Calculated properties

Crystal	Symmetry	Case	Theory	Remark	Result	experiment
TiV2	-	thin film exposing the (10-10) face, ~13 Å thick, outermost V replaced by Zn	DFT-r2SCAN	-	density of states within about 0.2 eV of the Fermi level 1.474 states/eV per atom	-
RbCaCl3	R3c, No. 161	neutral native Rb interstitial, 30-atom host supercell, chemical potentials taken from the elemental phases	PET-OMat-S (machine-learned potential)	-	formation energy 0.7 eV	-
Pd5BiAs	P4/mmm	neutral Bi-on-Pd antisite (11-fold site), 28-atom cell, from the pure elements	SevenNet-0 (machine-learned potential)	-	formation energy 1.5 eV	-
Hf2TaGe6	C222	-	r2SCAN+SOC	-	density of states within about 0.2 eV of the Fermi level 0.264 states/eV per atom	-
NbTi2Si2C5	P3m1, No. 156	Ge substituting for C (next to 3 Si and 1 Ti), 1 out of 15	DFT-HSE06	-	substitution energy 1.6 eV	-
Cs2VBr6	Fm-3m, No. 225	Se substituting for Br, 1 out of 24	DFT-HSE06	-	density of states within about 0.4 eV of the Fermi level 0.001 states/eV per atom; net spin moment of the cell 3 μB; largest spin moment on one atom 1.456 μB	-
La3In2Ga	P-3m1, No. 164	-	DFT (LDA)	-	calculated band gap 0.0 eV	-
Ga4Se3S	C2/m	sheet, 2 layers	r2SCAN-L	-	hole mass (harmonic mean over directions) 3.100 m_e	-
Ge2SnSi2C3	P1, No. 1	-	DFT-r2SCAN	-	formation energy 0.4 eV per atom	-
Mo6Ag(010)	Fmmm, No. 69	10.9 Å thick film	DFT-PBEsol	-	surface energy 2.7 J/m²	-
Ti5Ge3N	P63/mcm	-	DFT-r2SCAN	-	lattice constant a 7.497 Å; lattice constant c 5.238 Å	-
ScIn2AlN4	Amm2, No. 38	Zr substituting for Sc, 1 out of 4	DFT-HSE06	-	calculated widest gap near the Fermi level 2.144 eV; calculated gap between filled and empty levels 0.000 eV	-
RbIO3	Pmn21, No. 31	F substituting for O (2-fold site), 1 out of 24	DD-r2SCANH	-	calculated widest gap near the Fermi level 3.490 eV; calculated gap between filled and empty levels 3.490 eV; net spin moment of the cell 1 μB; largest spin moment on one atom 0.168 μB	undoped RbIO3 (R3m): optical gap 4.0 eV (at an unstated temperature)
Ag2CuAlSe4	I-4	neutral Se-on-Ag antisite (site 1 of 2), 32-atom cell	DFT (LDA)	-	density of states within about 0.4 eV of the Fermi level 0.549 states/eV per atom	-
La3B2N4(100)	Immm, No. 71	7.2 Å thick film	r2SCAN+SOC	-	density of states within about 0.2 eV of the Fermi level 0.328 states/eV per atom	-
La2NiRuO6	P21/c, No. 14	Sb substituting for Ni, 1 out of 4	r2SCAN+rVV10	-	calculated widest gap near the Fermi level 0.260 eV; calculated gap between filled and empty levels 0.000 eV	-
Ca6IrAg5(010)	Cmmm, No. 65	7.6 Å thick film	N12	doubtful	density of states within about 0.2 eV of the Fermi level 0.534 states/eV per atom	-
Pt3Sn4(110)	C2/m, No. 12	8.0 Å thick film	HISS	doubtful: it includes the strain energy of another functional's geometry	surface energy 1.2 J/m²	-
Nb3Au2	I4/mmm	(110) surface, 9.5 Å film	DFT-PBEsol	-	surface energy 1.9 J/m²	-
TiNbSi	P31m	-	DFT-PBEsol	-	density of states within about 0.4 eV of the Fermi level 0.784 states/eV per atom	-
FeBiSbF8	Cm, No. 8	-	DFT-HSE06	-	density 5.383 g/cm³; mean distance to the nearest neighbour 2.064 Å; mean distance from Bi to its 8 nearest neighbours 2.452 Å; mean distance from Sb to its 8 nearest neighbours 2.435 Å	-
In3GaN4	I-42m	Sn substituting for In (site 2 of 2), 8.33% Sn	DFT-HSE06	-	calculated widest gap near the Fermi level 0.671 eV; calculated gap between filled and empty levels 0.000 eV	-
YRh2As2	P4/nmm, No. 129	neutral native Rh interstitial, 30-atom supercell	DFT-PBEsol	-	density of states within about 0.4 eV of the Fermi level 0.525 states/eV per atom	-
Sn2GeZnO4	Pm, No. 6	-	DD-RSH-CAM	-	calculated band gap 1.5 eV	-
In3GaTe2Se2	R3m, No. 160	neutral Se-on-Te antisite defect (site 1 of 2), 32-atom host supercell, chemical potentials taken from the elemental phases	rVV10	-	formation energy -0.5 eV	-
K5RbAu2Br4	C2, No. 5	-	DFT-PBEsol	-	bulk modulus 14 GPa	-
CuAl7	P4/mmm, No. 123	Au substituting for Cu, 1 out of 4	SOGGA11	doubtful: it includes the strain energy of another functional's geometry	substitution energy -0.5 eV	-
Ti2Co3Ni	R-3m, No. 166	Hf substituting for Ti, 1 out of 8	MVS	-	spin polarisation near the Fermi level -34.59 %; net spin moment of the cell 12.24 μB; largest spin moment on one atom 1.633 μB	-
LaScNi10	Pmmm, No. 47	neutral vacant Ni site (site 5 of 5), 24-atom supercell	DFT-PBEsol	-	density of states within about 0.4 eV of the Fermi level 1.229 states/eV per atom; spin polarisation near the Fermi level -25.69 %; net spin moment of the cell 4.993 μB; largest spin moment on one atom 0.406 μB	-
Hf6NiTe2	P31m	-	SG4	-	density of states within about 0.4 eV of the Fermi level 0.646 states/eV per atom	-
Ni4GeSi	P4mm, No. 99	neutral vacant Si site, 24-atom supercell	DFT-PBEsol	-	density of states within about 0.4 eV of the Fermi level 0.609 states/eV per atom	-
Y3Sc3In2N8	P2/m, No. 10	P substituting for N (next to 1 In, 2 Sc and 3 Y), 1 out of 16	DFT-r2SCAN	-	lattice constant a 5.797 Å; lattice constant b 3.375 Å; lattice constant c 11.12 Å; mean distance from the doped site to its 6 nearest neighbours 2.561 Å; change in volume per atom 3.901 %	-